crystal & symmetry & functional & remark & enthalpy of formation [eV/atom] & experiment \\
\hline
CuAl2-type BFe$_2$ & - & r2SCAN+rVV10 & doubtful: it includes the strain energy of another functional's geometry & -0.24 & formation enthalpy = -66.9 kJ/mol (at 298 K) \\
Mo2Re2S5TeSe2 & Pm & r2SCAN+D3(BJ) & - & -0.59 & - \\
AgMg$_3$Sr$_4$ & #123 & vdW-DF3-opt2 & doubtful: it includes the strain energy of another functional's geometry & -0.14 & - \\
AlB$_2$In$_3$La$_2$Ru$_4$ & #107 & r²SCAN & - & -0.52 & - \\
Pb4SnSe2Te3 & Cm & PET-OMAD-S (machine-learned potential) & - & -0.41 & - \\
A15 Nb$_3$Te & - & r²SCAN & - & -0.23 & - \\
GeSi5 & P2/c & BLYP & doubtful: it includes the strain energy of another functional's geometry & 0.03 & - \\
FeCo4Ni2 & R3m & MACE-MPA-0 (machine-learned potential) & - & 0.03 & - \\